Compound & Symmetry & Functional & Volume [Å³/atom] & measured \\
\hline
monoclinic Na$_2$Mn$_2$Si$_2$O$_7$ & C2 & r²SCAN & 13.3 & Na2Mn2Si2O7 (P21/c): volume 12.86 Å³/atom (diffraction) \\
hexagonal NiCN$_2$ & P6$_3$/mmc & GGA-PBE & 9.9 & volume 9.98 Å³/atom (293 K, diffraction) \\
Gd2Pt & Pnma & r²SCAN & 25.7 & volume 25.52 Å³/atom (diffraction) \\
monoclinic AuNbI$_6$ & C2/c & r2SCAN+rVV10 & 38.9 & - \\
SbSI & F-43m & r²SCAN & 36.0 & SbSI (Pnma): volume 29.49 Å³/atom (diffraction) \\
hexagonal Hf$_3$Nb$_2$GaSn$_3$ & P6$_3$/mcm & r²SCAN & 19.7 & - \\
RbTlFe2O4 & R-3 & r2SCAN+U & 16.5 & - \\
Ba2MgB6O12 & P-3m1 & r²SCAN & 12.2 & Ba2MgB6O12 (R-3): volume 11.57 Å³/atom (293 K, diffraction) \\
cubic Lu$_3$PbC & Pm-3m & r²SCAN & 21.5 & - \\
tetragonal ZnGeN$_2$ & I-42d & HSEsol & 11.1 & ZnGeN2 (Pna21): volume 11.40 Å³/atom (diffraction) \\
orthorhombic CoMnPt$_2$O$_6$ & Cmmm & r²SCAN & 10.8 & - \\
rhombohedral CrVF$_6$ & R-3 & r2SCAN+rVV10 & 11.5 & - \\
tetragonal KRh$_2$ZnP & P4/nmm & r²SCAN & 22.3 & - \\
hexagonal CaIn$_2$P$_2$ & P6$_3$/mmc & HSEsol & 24.1 & volume 24.39 Å³/atom (90 K, diffraction) \\
EuPtBi & F-43m & r2SCAN+rVV10 & 26.5 & - \\
Gd2Pd11Tl3 & Pmmm & r²SCAN & 17.5 & - \\
NiCo2O4 & Imma & HSE & 9.5 & - \\
monoclinic C$_4$N$_5$S$_3$Cl$_3$ & P2$_1$/m & r2SCAN+D4 & 17.1 & volume 17.36 Å³/atom (293 K, diffraction) \\
monoclinic CuMnO(PO$_4$) & C2/c & r2SCANh & 10.9 & - \\
zavaritskite (BiOF) & P4/nmm & rev-vdW-DF2 & 14.7 & volume 14.57 Å³/atom (diffraction) \\
CsV2OS2 & P4/mmm & r2SCAN+rVV10 & 19.5 & - \\
tetragonal PrFe$_3$CoSi$_4$ & I4/mmm & r²SCAN & 13.2 & - \\
trigonal V$_2$WO$_6$ & P-31m & r2SCAN+rVV10 & 10.1 & V2WO6 (P42/mnm): volume 10.54 Å³/atom (diffraction) \\
MgHfF6 & P4/mmm & r2SCAN0 & 15.8 & - \\
tetragonal Ca(BH$_4$)$_2$ & P4$_2$/m & r2SCAN+rVV10 & 8.6 & - \\
Na2Ge3As2O12 & R-3 & r²SCAN & 10.2 & - \\
La5Pb3I & P63/mcm & GGA-PBE & 33.8 & volume 31.68 Å³/atom (293 K, diffraction) \\
triclinic NaAgCl$_4$ & P-1 & r2SCAN+rVV10 & 25.0 & - \\
CsCl-type CoGa & - & r2SCAN+rVV10 & 11.5 & volume 11.92 Å³/atom (diffraction) \\
KMnFeS3 & C2221 & r2SCAN+rVV10 & 22.9 & - \\
rhombohedral CsLaFeI$_7$ & R3m & GGA-PBE & 50.1 & - \\
rhombohedral Li$_2$TaF$_7$ & R3m & r²SCAN & 16.1 & - \\